SmCuTeS (Pbca): calculated and measured properties

Volume
- calculated, DFT-r2SCAN: 22.72 Å³/atom
- measured: 22.36 Å³/atom (153 K, diffraction)